Simulation summary

AlInGa2N2As2 in Pm (+4.5% biaxial strain in the (001) plane, other dimensions held) was studied in PET-OMat-S (machine-learned potential), where its wavenumber of the lowest-lying optical phonon at the Brillouin zone centre (negative if imaginary) equals 77.24 1/cm.

CdSnAs2 in P-4m2 (+1.2% biaxial strain in the (001) plane) was studied in DFT-r2SCAN, where its wavenumber of the lowest-lying optical phonon at the Brillouin zone centre (negative if imaginary) equals 46.67 1/cm, its lattice thermal conductivity at 300 K, averaged over x, y and z equals 10.83 W/(m K), its lattice thermal conductivity perpendicular to the c axis at 300 K equals 11.59 W/(m K), its κL along the c axis at 300 K equals 9.319 W/(m K) and its orientation-averaged phonon thermal conductivity at 300 K for isotopically pure material equals 11.15 W/(m K). Measurements on unstrained CdSnAs2 (I-42d) find a thermal conductivity of 6 W/(m K) (polycrystal, 98% dense, 295 K, less the electrons' part, steady state and laser flash) and a thermal conductivity of 4 W/(m K) (298 K). Measurements on unstrained CdSnAs2 (chalcopyrite, I-42d) find a thermal conductivity of 4 W/(m K) (300 K).

Within DFT-r2SCAN, V6C5 in C2/m (on the lattice of Nb6C5) is found to have a wavenumber of the lowest-lying optical phonon at the Brillouin zone centre (negative if imaginary) of 143.1 1/cm.

Si6CSn2Ge3 in C2, No. 5 ((001) in-plane biaxial strain of +0.8%) was studied in SevenNet-0 (machine-learned potential), where its wavenumber of the lowest-lying optical phonon at the Brillouin zone centre (negative if imaginary) equals 71.55 1/cm.

Within GAM, ordered Ta0.5Nb0.5As2 in Cm, No. 8 (uniaxially strained by +1.5% along [001]) is found to have a wavenumber of the lowest-lying optical phonon at the Brillouin zone centre (negative if imaginary) of 112.3 1/cm.

ZrPt5Sb in P4/mmm, No. 123 was studied in DFT-HSE06, where its wavenumber of the lowest-lying optical phonon at the Brillouin zone centre (negative if imaginary) equals 80.80 1/cm.

Ag2HgSiSTe3 in Cm was studied in DFT (LDA), where its wavenumber of the lowest-lying optical phonon at the Brillouin zone centre (negative if imaginary) equals 25.04 1/cm.

MgSnO3 in P21/m, No. 11 ((001) in-plane biaxial strain of -3%) was studied in HSE06+D3(BJ), where its wavenumber of the lowest-lying optical phonon at the Brillouin zone centre (negative if imaginary) equals 81.50 1/cm.